Q: What does PET-MAD, harmonic, on a structure that the potential relaxed and DFT didn't give for galena (PbS) (Fm3̄m, cubic) (remark: without LO-TO splitting)?
A: The highest Γ-point phonon frequency is 74 cm⁻¹.
In the lab, it shows a highest zone-centre phonon of 65.04 cm⁻¹ (300 K, zone-centre TO phonon).

Task: estimate the PBE result for CsCl-type TlI (remark: too near zero to be told from an imaginary frequency; without LO-TO splitting).
Answer: highest Γ-point phonon frequency 12 cm⁻¹
When TlI (Pm-3m) is measured, the zone-centre TO phonon is 52 cm⁻¹ (CsCl type).

Q: What does r2SCAN0 give for niningerite (MgS) (remark: without LO-TO splitting)?
A: The highest Γ-point phonon frequency is 239 cm⁻¹.
When MgS (Fm-3m) is measured, the highest zone-centre phonon is 240 cm⁻¹ (infrared spectroscopy).

Q: What does HSE06 give for B1 AgBr (remark: without LO-TO splitting)?
A: The highest Γ-point phonon frequency is 67 cm⁻¹.
Experimentally, AgBr (Fm-3m) has a highest zone-centre phonon of 79 cm⁻¹ (290 K, far-infrared reflection).

Q: What does r2SCAN+rVV10 give for spinel ZnCr₂O₄ (remark: without LO-TO splitting)?
A: The highest Γ-point phonon frequency is 694 cm⁻¹.
In the lab, ZnCr2O4 (Fd-3m) shows a highest zone-centre phonon of 688 cm⁻¹ (cubic spinel, single crystal, 300 K, Raman scattering).

Q: What does vdW-DF-cx give for ErPO4 (I41/amd) (remark: without LO-TO splitting)?
A: The highest Γ-point phonon frequency is 1041 cm⁻¹.
As measured, ErPO4 (I41/amd) has a highest zone-centre phonon of 1060 cm⁻¹ (single crystal, 295 K, polarised Raman scattering).

Q: What does PET-OMat, harmonic, on a structure that the potential relaxed and DFT didn't give for tetragonal BiOI (P4/nmm) (remark: without LO-TO splitting)?
A: The highest Γ-point phonon frequency is 445 cm⁻¹.

Task: estimate the HSEsol result for 1T-PtS₂ (remark: without LO-TO splitting).
Answer: highest Γ-point phonon frequency 354 cm⁻¹
Measurements on PtS2 (P-3m1) find a highest zone-centre phonon of 343 cm⁻¹ (film, Raman).

Task: estimate the MS2 result for SbSeI (Pnma, orthorhombic) (remark: without LO-TO splitting).
Answer: highest Γ-point phonon frequency 216 cm⁻¹
As measured, SbSeI (Pnma) has a highest zone-centre phonon of 207 cm⁻¹ (film, Raman).

Task: estimate the r2SCAN+D4 result for rocksalt LiCl (Fm3̄m, cubic) (remark: without LO-TO splitting).
Answer: highest Γ-point phonon frequency 200 cm⁻¹
Measurements on LiCl (Fm-3m) find a highest zone-centre phonon of 201 cm⁻¹ (film, far-infrared transmission).

Q: What does PBE0 give for pyrophanite (MnTiO₃) (R3̄, rhombohedral) (remark: without LO-TO splitting)?
A: The highest Γ-point phonon frequency is 702 cm⁻¹.
In experiments on it, the highest zone-centre phonon is 684 cm⁻¹ (ilmenite, ceramic, 300 K, Raman spectroscopy).

Task: estimate the MS2 result for o-TbMnO₃ (remark: without LO-TO splitting).
Answer: highest Γ-point phonon frequency 664 cm⁻¹
In the lab, it shows a highest zone-centre phonon of 644.4 cm⁻¹ (orthorhombic perovskite, single crystal, 300 K, far-infrared reflectivity).

Task: estimate the PBEsol result for LiV₃O₈ (P2₁/m, monoclinic) (remark: without LO-TO splitting).
Answer: highest Γ-point phonon frequency 1038 cm⁻¹

Q: What does revTPSS give for wolframite-type ZnWO₄ (remark: without LO-TO splitting)?
A: The highest Γ-point phonon frequency is 880 cm⁻¹.
Experimentally, ZnWO4 (P2/c) has a highest zone-centre phonon of 906.9 cm⁻¹ (wolframite, highest Raman-active mode (Ag); infrared modes not listed, Raman spectroscopy).

Task: estimate the optB86b-vdW result for Ba3V2O8 (R-3m) (remark: without LO-TO splitting).
Answer: highest Γ-point phonon frequency 850 cm⁻¹

Task: estimate the MS2 result for double perovskite Ba2MgWO6 (Fm-3m) (remark: without LO-TO splitting).
Answer: highest Γ-point phonon frequency 812 cm⁻¹
Experimentally, Ba2MgWO6 (Fm-3m) has a highest zone-centre phonon of 817 cm⁻¹ (ordered perovskite, nu1 mode of WO6 octahedron, Raman).

Q: What does r2SCAN0 give for Ta₃N₅ (Cmcm, orthorhombic) (remark: without LO-TO splitting)?
A: The highest Γ-point phonon frequency is 930 cm⁻¹.
When Ta3N5 (orthorhombic Ta3N5, Cmcm) is measured, the highest zone-centre phonon is 910 cm⁻¹ (film, 300 K, Raman spectroscopy).

Task: estimate the rVV10 result for diamond cubic Si (Fd3̄m, cubic) (remark: without LO-TO splitting).
Answer: highest Γ-point phonon frequency 498 cm⁻¹
Experimentally, it has a highest zone-centre phonon of 520 cm⁻¹ (Raman scattering).

Q: What does LAK give for calomel (HgCl) (remark: without LO-TO splitting)?
A: The highest Γ-point phonon frequency is 255 cm⁻¹.
In the lab, it shows a highest zone-centre phonon of 275 cm⁻¹ (Raman scattering).

Q: What does PET-OMat, harmonic, on a structure that the potential relaxed and DFT didn't give for α-Na₃SbS₄ (remark: without LO-TO splitting)?
A: The highest Γ-point phonon frequency is 380 cm⁻¹.

Task: estimate the r2SCAN, harmonic result for cubic BaZrO3 (Pm-3m) (remark: without LO-TO splitting).
Answer: highest Γ-point phonon frequency 495 cm⁻¹
In experiments on it, the highest zone-centre phonon is 516 cm⁻¹ (cubic perovskite, single crystal, infrared reflectivity with Kramers-Kronig analysis).

Q: What does HSE06 give for BiCu3S3 (P212121) (remark: without LO-TO splitting)?
A: The highest Γ-point phonon frequency is 340 cm⁻¹.
In the lab, BiCu3S3 (P212121) shows a highest zone-centre phonon of 331 cm⁻¹ (film, Raman).

Q: What does PET-OMat, harmonic, on a structure that the potential relaxed and DFT didn't give for delafossite CuInO₂ (remark: without LO-TO splitting)?
A: The highest Γ-point phonon frequency is 627 cm⁻¹.
Experimentally, it has a highest zone-centre phonon of 678 cm⁻¹ (3-layer polytype, powder, Raman).

Q: What does HSEsol give for rocksalt CdO (remark: without LO-TO splitting)?
A: The highest Γ-point phonon frequency is 267 cm⁻¹.
As measured, it has a highest zone-centre phonon of 262 cm⁻¹ (rocksalt, infrared measurements).